DFT results

Mg2Cu3S4Te (R3m, #160) (+3% axial strain along [0001] at fixed cross-section) was studied in r²SCAN, where its lowest optical phonon frequency at Γ (imaginary shown as negative) equals 23.46 cm^-1.
ScZrRh2 (Fm-3m, #225) was studied in mBEEF, where its average volume per atom equals 17.1 Å3/atom.
Within GGA-PBEsol, CsNaMg2As2 (P4mm) is found to have a directional harmonic mean hole mass ⟨1/mh*⟩⁻¹ of 0.564 mₑ, an arithmetic mean of the Voigt and Reuss shear moduli of 11.81 GPa, a modulus of elasticity (Hill average) of 29.94 GPa, a C11 of 63.24 GPa and a C12 of 4.12 GPa.
Ti3Ir2PdAl3 (P-62m) was studied in TM, where its formation energy per atom equals -0.78 eV per atom.
Within HISS, TiAlMoNi (Cmm2, #35) (remark: doubtful: the cell and its end members may not have kept one structure) is found to have an energy of mixing ΔE_mix (reference states: Ti2MoNi and Al2MoNi, both in space group P4/mmm) of 11.74 meV per atom.
Within DFT-LDA, Heusler ScCo2Sn (at 5 GPa) is found to have a net magnetic moment μ of 0.25 μB per atom. When ScCo2Sn (Fm-3m) at ambient pressure is measured, the saturation moment per atom is 0.255 μB (at 4.2 or 5 K).
CaSnO3 (C2/m, #12) was studied in HSE, where its theoretical bandgap equals 4.01 eV. Experimentally, CaSnO3 (Pnma) has an optical gap of 4.44 eV (at an unstated temperature).
γ-GeSe (P63mc, #186) was studied in HSE, where its theoretical bandgap equals 0.22 eV. When GeSe (P63mc) is measured, the optical gap is 0.5 eV (nanostructure, doped, 295 K, synchrotron FTIR absorbance).
Within r²SCAN, ZrCuSn (P63mc, #186) (+1.5% biaxial strain parallel to (0001)) is found to have a lowest optical phonon frequency at Γ (imaginary shown as negative) of 93.63 cm^-1.
Within PET-OMat-S (machine-learned potential), AgCu (P63/mmc, #194) (remark: without LO-TO splitting) is found to have a highest-frequency Γ mode without LO–TO splitting of 266 cm^-1.
PdNiGe (P4/nmm, #129) was studied in DFT-LDA, where its formation energy per atom equals -0.52 eV per atom.
HgZnCdSe3 (Cc, #9) (+2% axial strain along [010] at fixed cross-section) was studied in PET-OMat-S (machine-learned potential), where its strain energy equals 2.668 meV per atom and its uniaxial stress σ (positive in tension) equals 1.497 GPa.
Within WC, Ta2WVP4 (P-6m2, #187) is found to have a theoretical bandgap of 0.00 eV.
Within PET-OMAD-S (machine-learned potential), TiCu2Al (Fm-3m) (+2% biaxial strain in the (110) plane) is found to have a lowest optical phonon frequency at Γ (imaginary shown as negative) of 113.3 cm^-1.
Within r²SCAN, CaAuH3 (R3m) is found to have a directional harmonic mean hole mass ⟨1/mh*⟩⁻¹ of 0.647 mₑ.
ScRuNiGa (F-43m) (on the lattice of ScRuNiAl) was studied in PET-OMat-S (machine-learned potential) (remark: without LO-TO splitting), where its highest-frequency Γ mode without LO–TO splitting equals 260 cm^-1.
Within r²SCAN, ordered Na0.25Li1.75O (Imm2, #44) is found to have an electron effective mass m* of 0.54 mₑ.
Pb2Fe2OS2F2 (I4/mmm, #139) (-1% biaxial strain parallel to (001)) was studied in HSE, where its average volume per atom equals 16.6 Å3/atom.
CrNiSe2 (P-31m, #162) was studied in GGA-PBEsol (remark: not the ground state), where its net magnetic moment μ equals 0.70 μB per atom.
HfSc3In4 (I4/mmm) was studied in HSE (remark: without LO-TO splitting), where its highest-frequency Γ mode without LO–TO splitting equals 258 cm^-1.
SrHN (I4mm, #107) was studied in WC, where its directional harmonic mean hole mass ⟨1/mh*⟩⁻¹ equals 0.789 mₑ.
Within AK13, Cd2HgS2Te (I-4m2, #119) is found to have an ε∞ (isotropic average) of 6.207 and a directionally averaged long-wavelength refractive index of 2.491.
Ba2SrSO6 (Fm-3m, #225) (at 4.5 GPa) was studied in r²SCAN, where its static εr equals 13.8.
Zr2In (I4/mmm, #139) was studied in HSEsol, where its average volume per atom equals 21.9 Å3/atom.